crystal	space group	case	functional	remark	volume per atom [A^3/atom]	lab value
wurtzite gallium mononitride	-	-	DFT-PBE	-	11.9	volume 11.52 Å³/atom (diffraction)
hexagonal rubidium graphite	P6/mmm, #191	(0001) biaxial strain, ε = +3%	CHGNet 0.3.0 (machine-learned potential)	doubtful: it relaxed to a cell whose proportions differ from the given one's by over 8%	15.7	-
Pb2HfTiO6	P4/mmm	at 5 GPa	DFT-r2SCAN	-	12.7	-
Ni3Sn2Sb2	C2/m	+1% biaxial strain in the (100) plane	PET-OMAD-S (machine-learned potential)	-	17.9	-